Simulation summary

Experiment gives unstrained IrO2 (P42/mnm) a volume of 10.68 Å³/atom (diffraction). Calculations on IrO2 (iridium oxide) (No. 136) (uniaxial [110] strain of -2%) with DFT-PBEsol yield an atomic volume of 10 A^3/atom.